1. HgMn₂Mg₃S₆ (P3m1): GGA-PBEsol (remark: not the ground state) bulk modulus 61 GPa
2. barium trisulfide (BaS₃) (C2/m): GGA-PBEsol volume 24 Å³ per atom; vs experiment: BaS3 (P21212): volume 24.16 Å³/atom (diffraction)